DFT results

compound; symmetry; system; method; remark; result; measured
CsKPdSe₂; #44; -; DD-RSH-CAM+SOC; -; calculated Eg (direct) 3.040 eV; -
ZnInSiN3; Cc; on the lattice of ZnInGeN3; LMBJ; -; calculated Eg (direct) 2.667 eV; -
stannite Cu2HgSnSe4; I-42m; -1% biaxial strain in the (001) plane; hybrid DFT (HSE06); -; calculated Eg (direct) 0.329 eV; unstrained Cu2HgSnSe4 (tetragonal, I-42m): band gap = 0.17 eV
chalcopyrite CuGaTe₂; -; -; PBE0; -; calculated Eg (direct) 1.911 eV; band gap = 1.23 eV (chalcopyrite)
C₂H₈INOGe; #2; external pressure of 4.5 GPa; rVV10; -; calculated Eg (direct) 2.899 eV; -
Ca₂O₄Sn; #70; -; hybrid DFT (HSE06); -; "calculated Eg (direct) 4.013 eV; median energy of optical transitions 10.09 eV"; Ca2O4Sn (Pbam): band gap = 5.05 eV
C₁₄H₁₀Br₂; #14; external pressure of 1.5 GPa; DD-RSH-CAM; -; calculated Eg (direct) 5.905 eV; -
Al₅AsGaN₅; #1; -1.2% (001) biaxial strain; DFT (PBEsol); -; calculated Eg (direct) 1.047 eV; -
S; #14; +2% (010) biaxial strain; HSE06+D3(BJ); -; calculated Eg (direct) 3.413 eV; -
AlGaNa₂SSe₃; #1; -; r²SCAN0; -; calculated Eg (direct) 4.478 eV; -
C₂₂H₁₄N₂; #14; external pressure of 3 GPa; rVV10; -; calculated Eg (direct) 1.902 eV; -
MoS2; P-6m2; -1.5% biaxial strain in the (0001) plane; DFT-LDA; -; calculated Eg (direct) 1.947 eV; -
Cd₃Pb₂S₄Se; #160; -; hybrid DFT (HSE06); -; calculated Eg (direct) 1.740 eV; -
In₆S₇; #11; +1.6% [010] uniaxial strain; hybrid DFT (HSE06); -; calculated Eg (direct) 0.821 eV; unstrained In6S7 (P21/m): band gap = 0.93 eV (optical band-edge spectroscopy)
Ge₄PbSi₁₀Sn; #38; (010) in-plane biaxial strain of +1.5%, no out-of-plane cell relaxation; evGW@r²SCAN; -; calculated Eg (direct) 0.877 eV; -
RbKH2S2O6; P1; -; ωB97X; -; calculated Eg (direct) 11.60 eV; -
MgHg2Zn3S6; Pmm2; at 2 GPa; evGW0@r²SCAN; -; calculated Eg (direct) 2.262 eV; -
X2-O₅Sc₂Si; #15; +0.75% (001) biaxial strain; hybrid DFT (HSE06); -; calculated Eg (direct) 6.332 eV; -
Li₂MgSi; #216; -; DFT (PBEsol); doubtful: the gap is so narrow that the bands may be crossed or inverted; calculated Eg (direct) 2.018 eV; -
Ba2ZnSeO6; Fm-3m; +1.2% uniaxial strain along [001]; hybrid DFT (HSE06); -; "calculated Eg (direct) 1.372 eV; strain energy Es 0.307 meV atom⁻¹; uniaxial stress (tension positive) 0.741 GPa"; -
O₅Sn₂Zn; #15; in the ZnGe₂O₅ lattice; hybrid DFT (HSE06); -; calculated Eg (direct) 3.381 eV; -
LaNa₂SbSe₄; #10; -; hybrid DFT (HSE06); -; calculated Eg (direct) 1.989 eV; -
CH₅NSe₂; #7; external pressure of 4 GPa; HSEsol; -; calculated Eg (direct) 1.611 eV; -
Br₄PbRb₂; #12; in the Rb₂PbI₄ lattice; M05-2X; -; calculated Eg (direct) 6.106 eV; -
PbSnTe2; Amm2; -; hybrid DFT (HSE06); -; calculated Eg (direct) 1.083 eV; -
GaInPSb; #156; -; PBE0-1/3; -; calculated Eg (direct) 1.814 eV; -
Cs₂F₆NaRh; #225; -; HLE17; -; calculated Eg (direct) 2.622 eV; -
Rb2Ag2ZrSe4; C222; at 4 GPa; HSEsol; -; "calculated Eg (direct) 2.707 eV; median energy of optical transitions 6.019 eV"; -
Zn2Si2PSb2As; C2; +4.5% biaxial strain in the (001) plane, other dimensions held; hybrid DFT (HSE06); -; "calculated Eg (direct) 0.738 eV; strain energy Es 42.76 meV atom⁻¹; average of the two in-plane principal stresses (tension taken as positive) 5.940 GPa"; -
As₄Ga₂Sr₃; #15; -1.6% (100) biaxial strain; DFT (r2SCAN); -; calculated Eg (direct) 1.210 eV; -
CdO₃Si; #148; -; WC; -; calculated Eg (direct) 2.586 eV; CdO3Si (P21/c): band gap = 5.1 eV (powder, 10 K, synchrotron UV-VUV luminescence excitation edge)
tetragonal HfO₂; -; +1.6% strain along [110], no Poisson relaxation; AK13; -; calculated Eg (direct) 5.370 eV; unstrained HfO2 (monoclinic, P21/c): smallest direct gap = 5.61 eV (powder, 300 K, diffuse reflectance)